First-principles data

LaTe3 (Cmcm), sheet, 2 layers
functional: PBE+D3
calculated band gap: 0.00 eV
experiment: bulk LaTe3 (Cmcm): band gap 0 eV (a metal, no gap)

antiperovskite Sr3PbO (Pm-3m)
functional: DFT (PBEsol)
remark: doubtful
shear modulus (Hill average): 35.04 GPa
Young's modulus (Hill average): 84.09 GPa
elastic constant C11: 85.00 GPa
elastic constant C12: 27.60 GPa
elastic constant C44: 40.03 GPa
Poisson's ratio (Hill average): 0.200